Simulation summary

HSE gives LiBa4Bi3O12 [Im-3m] (+2% uniaxial strain along [111]) a volume of 15 A^3/atom.
PET-OMat-S (machine-learned potential) gives HgS₃TeZn₃ [R3m, rhombohedral] a volume of 24 A^3/atom.
PBEsol+D3 predicts that Hg₅Se₅SnTe [Pmm2, orthorhombic] has a volume of 31 A^3/atom.
r²SCAN gives MnPt3 [P4/mmm] (+2.4% biaxial strain in the (001) plane) a volume of 15 A^3/atom. When unstrained MnPt3 (Pm-3m) is measured, the volume is 14.80 Å³/atom (diffraction).
SevenNet-0 (machine-learned potential) gives Co₁₃Rh₃ [Cmm2, orthorhombic] ((010)-plane biaxial strain: +1%) a volume of 12 A^3/atom.
PET-MAD-S 1.6 (machine-learned potential) gives GeSc₄Te₃ [Pm-3m, cubic] ((001)-plane biaxial strain: +2%) a volume of 25 A^3/atom.
EAM (force field) predicts that Mo₆Ta [I4/mmm, tetragonal] has a volume of 16 A^3/atom.
PET-MAD-S 1.6 (machine-learned potential) gives BaBiKTe₃ [P2₁/m, monoclinic] a volume of 40 A^3/atom.
MACE-MPA-0 (machine-learned potential) predicts that BCr₂ [I4/mcm, tetragonal] ((001)-plane biaxial strain: +2%) has a volume of 10 A^3/atom. In the lab, unstrained BCr2 (I4/mcm) shows a volume of 9.67 Å³/atom (diffraction).
MACE-MPA-0 (machine-learned potential) predicts that Ba4Hf3O10 [I4/mmm] has a volume of 16 A^3/atom.
GGA-PBEsol gives Cd₂PbSe₄Zn [Pm, monoclinic] (ordered Pm structure with 46% unlike-atom pairs) a volume of 29 A^3/atom.
r²SCAN gives CsKMoOF5 [Imm2] (-1% biaxial strain in the (010) plane) a volume of 19 A^3/atom.
GGA-PBEsol predicts that Ge₂NiRuSr [I-4m2, tetragonal] has a volume of 18 A^3/atom.
GGA-PBEsol gives MgS₆SeZn₆ [R3m, rhombohedral] ((0001)-plane biaxial strain: +2%) a volume of 21 A^3/atom.
r²SCAN predicts that CoGeNiSi [Pm, monoclinic] ((001)-plane biaxial strain: +1%) has a volume of 13 A^3/atom.
PET-OMat-S (machine-learned potential) gives Ge₂LaNiRu [P4/nmm, tetragonal] a volume of 18 A^3/atom.
GGA-PBEsol gives AgAl₂S₄ [P-42m, tetragonal] a volume of 21 A^3/atom.
PET-OMat-S (machine-learned potential) predicts that Cr₂FeN [P6₃/mmc, hexagonal] has a volume of 10 A^3/atom.
GGA-PBEsol gives AgAu₇ [Fm-3m, cubic] a volume of 17 A^3/atom.
r²SCAN+D3(BJ) predicts that SiCl3 [R-3] has a volume of 28 A^3/atom.
GGA-PBEsol gives RuTi₇ [I4/mmm, tetragonal] a volume of 16 A^3/atom.
GGA-PBEsol predicts that MoO₆Y₃ [R-3, rhombohedral] (remark: doubtful: a missing or small moment may come from starting with too little spin, or none) has a volume of 13 A^3/atom.
PET-OMat-S (machine-learned potential) predicts that Ba₂BiN₄V [P4mm, tetragonal] (at a pressure of 16 GPa) has a volume of 16 A^3/atom.
HSE predicts that Eu2Au4AgSn3 [P-4m2] has a volume of 24 A^3/atom.
HSE predicts that GeMg₆O₈ [Fm-3m, cubic] ((001)-plane biaxial strain: +0.8%) has a volume of 10 A^3/atom.
MACE-MPA-0 (machine-learned potential) predicts that Fe2Pd8Pt [C2/m] has a volume of 15 A^3/atom.
HSE gives NaScSe₂ [P3m1, trigonal] a volume of 25 A^3/atom.
rVV10 gives BrDyI [P2₁/m, monoclinic] a volume of 36 A^3/atom.
r²SCAN predicts that FeNbO₆Sr₂ [C2/m, monoclinic] (+2.4% axial strain in the [010] direction) (remark: not the ground state) has a volume of 13 A^3/atom.
GGA-PBEsol gives Bi₄Hf₅ [I4/m, tetragonal] a volume of 25 A^3/atom.
PET-OMat-S (machine-learned potential) gives KOTl [C2/m, monoclinic] a volume of 25 A^3/atom. As measured, it has a volume of 23.41 Å³/atom (diffraction).
GGA-PBEsol gives Fe₆GaTl [P4/mmm, tetragonal] ((001)-plane biaxial strain: -1.5%) a volume of 13 A^3/atom.